Simulation summary

Within HSE06+D3(BJ), Bi4Te4SO (space group P2/m) is found to have a calculated band gap of 0.45 eV.

ordered Rb0.5Na2.5As (space group P3m1) was studied in HSE06 hybrid DFT, where its calculated band gap equals 0.43 eV.

rock-salt NpS was studied in HSE06 hybrid DFT, where its calculated band gap equals 0.00 eV.

Sr2LaF8 (space group Immm) was studied in DFT (PBEsol), where its calculated band gap equals 0.00 eV.

V5MnFe4 (110) (space group P4/mmm) (4.0 Å thick film) was studied in r2SCAN meta-GGA (remark: doubtful), where its calculated band gap equals 0.00 eV.

SrH2PbO2Br2 (010) (space group Cm) (8.1 Å thick film) was studied in sX-LDA, where its calculated band gap equals 3.96 eV.

Pd5CuGa6 (010) (space group Cmmm) (6.5 Å thick film) was studied in HSE06 hybrid DFT, where its calculated band gap equals 0.00 eV.

Experiment gives CuNbO3 (phase not stated) a band gap of 2.0 eV (approximate). Within BEEF-vdW, CuNbO3 (space group P-1) is found to have a calculated band gap of 1.24 eV.

Experimentally, SrNbNO2 (alloy, I4/mcm) has a band gap of 1.9 eV (optical absorption edge). SrNbNO2 (space group I4cm) was studied in TPSSh, where its calculated band gap equals 2.15 eV.

Within DFT (PBEsol), CaPb (110) (space group P4/mmm) (10.1 Å thick film) is found to have a calculated band gap of 0.00 eV.

Within SCAN+rVV10, Sc2ZrIn (space group I-4m2) is found to have a calculated band gap of 0.00 eV.

Within HSE06 hybrid DFT, the (010) surface of Sc6As2S (space group C2/m) (7.4 Å film) is found to have a calculated band gap of 0.00 eV.